First-principles data

Zn6SeTe5 (P3m1) by GGA-PBEsol → cell parameter a 4.235 Å, lattice constant c 20.89 Å, mass per unit volume 5.679 g/cm3, avg. NN distance r_NN 2.579 Å, minimum distance from Te to its nearest neighbors 2.611 Å, longest Te bond length in the first coordination shell 2.637 Å
monoclinic Fe₃PdNi₂ (C2/m, #12), -1% biaxial strain in the (001) plane by PET-OMat-S (machine-learned potential) → volume per atom 12.0 A^3/atom
orthorhombic SrBiO₂I (Cmcm, #63) by PBEsol+D3 → volume per atom 21.9 A^3/atom [measured: volume = 22.80 Å³/atom (diffraction)]
monoclinic Hf₂TiNiSi₄ (Pm, #6), +5.4% shear strain between [100] and [010] by optB88-vdW → near-Fermi-level density of states (DOS, window half-width ≈ 0.2 eV) 0.567 states/eV per atom